Compound  Symmetry  System  Theory  Remark  Result  experiment
CsRbF2  P4/mmm  -  mBJ  doubtful  hole eff. mass (directional harmonic avg.) 2.086 m₀  -
ordered Zr0.25Ti0.75Si2  Amm2, #38  +0.8% uniaxial strain along [010]  DFT-LDA  -  calculated energy band gap 0.0 eV  -
rock-salt KCl  Fm-3m  -  DFT (PBEsol)  -  average volume per atom 30 A^3/atom  volume 31.15 Å³/atom (diffraction)
Ge4S2SeTe  Pm, #6  +2% uniaxial strain along [100], other dimensions held  HSE06@PBE  -  calculated energy band gap 1.2 eV  -
stannite-type SnFeAg2S4  -  -  SevenNet-0 (machine-learned potential)  -  average volume per atom 23 A^3/atom  volume 22.57 Å³/atom (diffraction)
silver cobalt oxide (AgCoO2)  R-3m, #166  +1.5% uniaxial strain along [0001]  DFT (PBEsol)  -  a-axis lattice constant 2.831 Å; cell parameter along the c axis 18.64 Å; theoretical density 7.652 g/cc; nearest-neighbor distance averaged over all atoms 1.958 Å; smallest first-neighbour distance of silver 2.149 Å; first-shell Ag bond distance (max.) 2.149 Å  unstrained AgCoO2 (3-layer polytype, R-3m): a = 2.873, c = 18.336 Å (powder)
SnGaCo3Mn3  P4mm, #99  -  optB86b-vdW  -  density of states N(E) averaged over approximately E_F ± 0.2 eV 1.064 states/eV per atom; near-E_F spin polarization -7.58 %; largest local magnetic moment (spin contribution) 2.669 μ_B  -
Ga2NP  P3m1, #156  at 2.5 GPa  DFT (PBEsol)  -  change in cell volume -2.138 %  -
MnScB3C  Pbam, #55  -  DFT (PBE)  -  a-axis lattice constant 5.644 Å; cell parameter along the b axis 10.81 Å; cell parameter along the c axis 3.306 Å  -
Ti2SrBaS6  P-6m2, #187  -  DFT-LDA  doubtful: it includes the strain energy of another functional's geometry  ΔE_f -1.8 eV/atom  -
ordered Hf0.5Ti0.5Se2  Pmmn, #59  at 5 GPa  DFT (PBE)  -  theoretical density 6.626 g/cc; nearest-neighbor distance averaged over all atoms 2.521 Å; mean bond length between the Se site and its 2 nearest neighbours 2.547 Å  -
Fe2PtNi  Pmmm  -  DFT (PBEsol)  -  density of states N(E) averaged over approximately E_F ± 0.2 eV 0.631 states/eV per atom; mean Fermi velocity ⟨v_F⟩ 4.088 10⁵ m/s; near-E_F spin polarization -41.42 %; largest local magnetic moment (spin contribution) 2.688 μ_B  -
VWS3Te  P3m1, #156  -  DFT (PBEsol)  -  net magnetic moment μ 0.1 μ_B/atom  -
ordered Sn0.5Ge0.5Te  P4/mmm, #123  -  RPBE  -  average volume per atom 31 A^3/atom  -
ReMoS4  P-3m1, #164  at 4 GPa  PBE+D3(BJ)  -  change in cell volume -5.779 %  -
perovskite MgGeO3  Pnma  -0.5% biaxial strain in the (001) plane  DFT-LDA  -  strain energy 0.654 meV/atom; mean biaxial stress (tension positive) -2.341 GPa  -
tetradymite-type Sb2SeTe2  R-3m, #166  +1.6% biaxial strain in the (0001) plane, other dimensions held  HSEsol  doubtful: the step to a band edge, which was taken from another method's bands, may not hold here  calculated energy band gap 0.0 eV  unstrained Sb2SeTe2 (R-3m): band gap 0.34 eV (296 K, optical transmission)
LuYSi2O7  C2, #5  -1.5% biaxial strain in the (001) plane  PBE0@PBE  -  calculated direct band gap 7.558 eV  -
MoRu2Co  P4/mmm  -  DFT (PBE)  -  average volume per atom 13 A^3/atom  -
Nb2Ti3N5  R-3m, #166  -  LAK  -  density of states N(E) averaged over approximately E_F ± 0.2 eV 0.420 states/eV per atom  -
CdZnNb2S7  C2  -  optB88-vdW  -  hole eff. mass (directional harmonic avg.) 0.514 m₀  -
gallium(II) telluride (GaTe)  -  two-dimensional structure, +3% uniaxial strain in its plane, at right angles to a shortest lattice vector  PW91  -  E_vac − E_CBM 4.1 eV  -
Bi2VBa  I4/mmm, #139  -  DFT (PBE)  -  net magnetic moment μ 0.0 μ_B/atom  -
MoNbAs4  Cm, #8  -  WC  -  density of states N(E) averaged over approximately E_F ± 0.2 eV 0.489 states/eV per atom  -
Pb3SnO4  I4mm, #107  +1.2% biaxial strain in the (001) plane  rev-vdW-DF2  -  m_e* 0.32 m₀  -
ordered Ge0.2Sn0.8  R-3m, #166  -  DFT (PBEsol)  doubtful  density of states N(E) averaged over approximately E_F ± 0.2 eV 0.086 states/eV per atom  -
CrSr3N3  P63/m, #176  +3% uniaxial strain along [0001], other dimensions held  DFT-LDA  -  calculated energy band gap 0.0 eV  -
Bi2FeAlO6  I4/m  -  DFT (PBEsol)  -  net magnetic moment μ 0.1 μ_B/atom  -
BiCs  P21/c, #14  +2.25% shear strain between [001] and [010]  DFT (PBE)  -  nearest-neighbor distance averaged over all atoms 3.490 Å; smallest first-neighbour distance of bismuth 3.068 Å; first-shell Bi bond distance (max.) 3.099 Å  -
SnTiSi2O8  Immm, #71  -  SevenNet-0 (machine-learned potential)  -  compression modulus 231 GPa  -
orthorhombic germanium monotelluride  -  -  PET-OMat-S (machine-learned potential)  doubtful: it includes the strain energy of another functional's geometry  energy difference ΔE vs. the rock salt (B1) structure -2.23 meV/atom  -
TiZrSr2O6  Amm2, #38  -  rigid-ion Morse (force field)  doubtful  average volume per atom 13 A^3/atom  -